DFT results

1. KCuH3 (I4/mcm), +1.5% (001) biaxial strain: PBE (remark: without LO-TO splitting) highest zone-center phonon 1551 cm-1
2. InSb (P4/mmm): PBEsol (remark: doubtful) mean Fermi velocity 9.078 10⁵ m/s
3. MoAg (Cmmm), -0.8% (001) biaxial strain: PBEsol density of states within about 0.2 eV of the Fermi level 0.670 states/eV per atom, mean Fermi velocity 5.632 10⁵ m/s, energy relative to the unstrained cell 2.521 meV/atom, mean in-plane stress, positive in tension -3.127 GPa
4. AcN (actinium nitride) (P63mc): r2SCAN lattice constant a 4.287 Å, lattice constant c 6.272 Å, density 8.019 g/cm³, mean distance to the nearest neighbour 2.543 Å, shortest distance from N to its first shell of neighbours 2.543 Å, longest distance from N to its first shell of neighbours 2.551 Å
5. Zn6WTeN8 (Pm), +2.4% strain along [001], no Poisson relaxation: PBE energy relative to the unstrained cell 5.092 meV/atom, uniaxial stress, positive in tension 5.186 GPa
6. Mg2GeO2S2 (Cm), -1.2% (001) biaxial strain: PBEsol calculated smallest direct gap 0.988 eV
7. WRe3O12 (Pmm2): vdW-DF-cx (remark: doubtful) density of states within about 0.4 eV of the Fermi level 0.346 states/eV per atom
8. SrBaZr2O6 (P4/mmm): CHGNet 0.3.0 (machine-learned potential) volume 15 Å³/atom
9. W4SSe7 (Pm): LDA calculated smallest direct gap 1.041 eV
10. Ti3V2Si3 (P63/mcm), -2% (10-10) biaxial strain: PBEsol density of states within about 0.4 eV of the Fermi level 0.649 states/eV per atom, energy relative to the unstrained cell 12.18 meV/atom, mean in-plane stress, positive in tension -7.223 GPa
11. Ni2B (I4/mcm): r2SCAN density of states within about 0.2 eV of the Fermi level 0.581 states/eV per atom
12. NaScMn4As4 (C2/m), +1% (010) biaxial strain: PBEsol longest distance from As to its first shell of neighbours 3.012 Å, strain normal to the (010) plane -1.138 %
13. AlGaSb2 (P-4m2): PBE lowest optical phonon at the zone centre (negative if imaginary) 60.18 cm⁻¹
14. AuIn (Imma): vdW-DF-C09 density of states within about 0.2 eV of the Fermi level 0.321 states/eV per atom, mean Fermi velocity 10.26 10⁵ m/s
15. B2NP (P-4m2), ordered Pm structure with 67% unlike-atom pairs: PBE volume 9 Å³/atom
16. Ga5AlP4As2 (Cm): PET-OMat-S+D3(BJ) (machine-learned potential) (remark: without LO-TO splitting) highest zone-center phonon 425 cm-1
17. Co2FeAl (Fm-3m), +1.5% uniaxial strain along [001]: vdW-DF-cx magnetic moment 1.2 μB/atom [experiment: unstrained Co2FeAl (L2_1, Fm-3m): saturation moment per atom = 1.32 μB (4 K)]
18. Bi2LuAlO6 (R3): PBE electron effective mass 1.12 m_e
19. GaAlPAs (Pmm2), +1% (001) biaxial strain: MACE-MPA-0 (machine-learned potential) energy relative to the unstrained cell 1.479 meV/atom, mean in-plane stress, positive in tension 1.064 GPa
20. ZrS (zirconium monosulfide) (P63/mmc): HSE06 calculated band gap 0.0 eV [experiment: ZrS (NaCl type, Fm-3m): band gap = 0 eV (a metal, no gap)]
21. NbZrSi2O8 (I-4m2): PBEsol calculated band gap 0.0 eV
22. HfTiSe4, sheet, uniaxial ε = +4% along the shortest lattice translation: LDA energy relative to the unstrained cell 12.25 meV/atom, uniaxial stress, positive in tension 2.545 N/m
23. zinc-blende indium(III) nitride, +3% (111) biaxial strain: PBEsol volume 16 Å³/atom [experiment: unstrained InN (P63mc): volume = 15.39 Å³/atom (diffraction)]
24. Li3As (lithium arsenide) (P6/mmm): LDA volume 21 Å³/atom [experiment: Li3As (P63/mmc): volume = 16.27 Å³/atom (diffraction)]